[HSE06@PBE] stishovite (SiO2) (P42/mnm): theoretical smallest direct gap = 7.639 eV; vs measured: optical gap 8.75 eV (single crystal, 290 K, optical absorption threshold)
[GGA-PBE] L12 Fe3Pt, (001) plane strained biaxially by +1.2%: net moment = 2.08 μB/atom; vs measured: unstrained Fe3Pt (Cu3Au (L1_2) type, ordered, Pm-3m): saturation moment per atom 2.2 μB (extrapolated to 0 K, magnetization)
[EAM (force field)] FeCoNi (I4mm): shear modulus (Hill average) = 56.44 GPa, Young's modulus (Hill average) = 151.0 GPa, elastic constant C11 = 264.9 GPa, elastic constant C12 = 60.51 GPa, elastic constant C13 = 143.2 GPa, elastic constant C33 = 174.1 GPa; vs measured: FeCoNi (Fm-3m): shear modulus 60 GPa (polycrystal), Young's modulus 162 GPa (polycrystal)
[GGA-PBE] NiSi2 (Fm-3m): elastic constant C44 = 66.03 GPa, Poisson's ratio (Hill average) = 0.347, longitudinal speed of sound in a polycrystal = 6.568 km/s, transverse speed of sound in a polycrystal = 3.178 km/s, elastic Debye temperature = 445.4 K
[PBE+D3(BJ)] InGaS2 (R3m) (remark: doubtful): static permittivity = 9.6
[GGA-PBEsol] Fe2CoMn (P4/mmm): mean Fermi velocity = 2.081 10⁵ m/s, largest spin moment on one atom = 2.372 μB
[GGA-PBE] TiSnS2Se2 (Cm), -3.6% uniaxial strain along [100]: longest distance from S to its first shell of neighbours = 2.675 Å, mean transverse strain = 1.064 %
[RPBE] cubic Laves phase SrPd2 (Fd-3m): volume = 21.5 Å³/atom; vs measured: volume 19.77 Å³/atom (diffraction)